{"formula": "SiO2 (silicon dioxide)", "sg": "Pna2_1", "xc": "HSE06@PBE", "computed smallest direct gap [eV]": 7.445, "measured": "SiO2 (P42/mnm): optical gap 8.75 eV (single crystal, 290 K, optical absorption threshold)"}
{"formula": "SbB2N3", "sg": "C2/m", "xc": "HSE", "computed smallest direct gap [eV]": 1.204}